Simulation summary

InAlO$_3$ (R3c) ((0001)-plane biaxial strain: -2%) was studied in HSE06@PBE, where its theoretical E$_{gap}$ equals 4.2 eV.

Within r2SCAN meta-GGA, LaZnPO (P4/nmm) ((100)-plane biaxial strain: -1%) is found to have a mean atomic volume of 18 A^3/atom.

CsMgVF$_6$ (Imma) was studied in PBE+U, where its lattice constant a equals 7.361 angstrom, its b equals 7.566 angstrom and its c-axis length equals 10.52 angstrom.

Ta$_8$C$_5$ (R-3m) (under uniaxial strain of +3% in the [0001] direction) was studied in DFT (PBE), where its lattice constant a equals 6.200 angstrom, its c-axis length equals 15.71 angstrom, its mass density equals 14.36 g cm⁻³, its mean nearest-neighbor separation equals 2.198 angstrom, its smallest first-neighbour distance of carbon equals 2.193 angstrom and its first-shell C bond distance (max.) equals 2.220 angstrom.

Zn$_2$SeTe (P-4m2) (under uniaxial strain of -1% in the [110] direction) was studied in HSE06@PBE, where its theoretical E$_{gap}$ equals 1.7 eV. As measured, unstrained ZnSe0.5Te0.5 (alloy, F-43m) has a band gap of 2.3 eV.

CuAu-ordered AgInSe$_2$ (P-4m2) ((110)-plane biaxial strain: -1.5%) was studied in DFT-LDA (remark: without LO-TO splitting), where its highest-frequency Γ mode without LO–TO splitting equals 208 1/cm. Measurements on unstrained AgInSe2 (I-42d) find a highest zone-centre phonon of 219 cm⁻¹ (single crystal, polarised far-infrared reflectivity at room temperature).

Within DFT (PBEsol), NbVN$_2$ (P-6) is found to have a D(E) averaged from about 0.4 eV below to about 0.4 eV above E$_F$ of 0.176 states/eV per atom.

Within RPBE, Sb (Pm-3m) is found to have a mean atomic volume of 31 A^3/atom. In the lab, it shows a volume of 31.55 Å³/atom (diffraction).

Within PET-OMat-S (machine-learned potential), Ta$_3$Te$_4$ (C2/m) (remark: without LO-TO splitting) is found to have a highest-frequency Γ mode without LO–TO splitting of 203 1/cm.

Within DFT (PBE), SnGeO$_4$ (Cmmm) is found to have a first-shell O bond distance (max.) of 2.108 angstrom.

Ta2Nb4C3N3 (P3m1) was studied in MACE-MPA-0 (machine-learned potential), where its mean atomic volume equals 11 A^3/atom.

Within DFT (PBEsol), a freestanding sheet of HfZrS$_4$ (biaxial strain ε$_∥$ = +1%) (remark: doubtful) is found to have an electron effective mass m* of 0.48 mₑ.

Within DFT-LDA, HfSeTe (P3m1) is found to have a second-order elastic constant C$_{13}$ of 15.39 GPa, a second-order elastic constant C$_{33}$ of 57.49 GPa, a second-order elastic constant C$_{44}$ of 19.15 GPa and an isotropic Poisson ratio (VRH) of 0.215.

Within DFT-LDA, 2H-MoTe$_2$ ((0001)-plane biaxial strain: -1%) (remark: without LO-TO splitting) is found to have a highest-frequency Γ mode without LO–TO splitting of 294 1/cm. Experimentally, unstrained MoTe2 (P63/mmc) has a highest zone-centre phonon of 290 cm⁻¹ (micro-Raman).

LaYO3 (P3m1) (+2.25% biaxial strain in the (10-10) plane) was studied in WC, where its theoretical E$_{gap}$ equals 4.0 eV.

W$_3$MoSe$_4$Te$_4$ (Pmm2) (under uniaxial strain of +1% in the [001] direction) was studied in DFT (PBEsol), where its reciprocal of the direction-averaged inverse hole effective mass equals 1.171 mₑ.

Ti$_3$Ni$_3$Al$_2$ (Pm) ((001)-plane biaxial strain: +2%) was studied in DFT (PBEsol), where its D(E) averaged from about 0.2 eV below to about 0.2 eV above E$_F$ equals 0.948 states/eV per atom, its energy relative to the unstrained structure equals 5.807 meV per atom and its mean in-plane normal stress in the tension-positive convention equals 3.267 GPa.

Within PET-MAD-S 1.6 (machine-learned potential), Ta2W3CN4 (Amm2) is found to have a mean atomic volume of 10 A^3/atom.

Within HSE06@PBE, W3MoSe8 (Pmm2) is found to have a theoretical E$_{gap}$ of 1.2 eV.

Within DFT (PBE), Li$_6$O$_2$ClBr (P4/mmm) (remark: doubtful) is found to have a reciprocal of the direction-averaged inverse hole effective mass of 1.171 mₑ.

Within DFT (PBE), L12 Pt$_3$Ni is found to have a lattice constant a of 3.878 angstrom, a mass density of 18.33 g cm⁻³, a mean nearest-neighbor separation of 2.742 angstrom, a smallest first-neighbour distance of nickel of 2.742 angstrom and a first-shell Ni bond distance (max.) of 2.742 angstrom.

Sc$_2$Pt$_3$Si$_2$ (Pbam) ((010)-plane biaxial strain: +1.5%) was studied in DFT (PBE), where its first-shell Pt bond distance (max.) equals 2.552 angstrom and its ε$_{zz}$ (z normal to the (010) plane) equals -0.994 %.

Within DFT (PBE), Ba$_2$AsNbO$_6$ (P4/mmm) is found to have a mean atomic volume of 15 A^3/atom.

HgZn$_3$S$_2$Se$_2$ (P3m1) was studied in PBE+D4, where its lowest optical-branch frequency at the BZ center (negative for an imaginary mode) equals 26.51 1/cm.